Computed values

compound	space group	case	functional	calculated band gap [eV]	expt.
ordered Na₀.₅Li₀.₅Se	P6₃/mmc, #194	-	HSEsol	1.26	-
AlFe₂La₃O₉	Cmmm, #65	-	LDA	0.00	-
ordered InSe₀.₇₅S₀.₂₅	P3m1, #156	[112̄0]–[0001] shear strain: +6.75%	LAK	1.24	-
wurtzite InP	P63mc	-	HSE06@PBE	1.44	InP (P63mc): band gap 1.42 eV (nanostructure, 300 K, photoluminescence)
CsAlSeTe	Fmmm	+3% uniaxial strain along [010], other dimensions held	PBE	2.26	-
cubic antiperovskite Ca3GeO	Pm-3m	-	WC	0.00	Ca3GeO (Imma): optical gap 0.8 eV (from a Tauc plot for a direct gap, at room temperature, by diffuse reflectance, on a pressed powder)
Na2HgO2	I4/mmm	+2.4% biaxial strain in the (001) plane	LDA	1.63	-
Ge₈Mo₃Ti	Pm, #6	-	AM05	0.00	-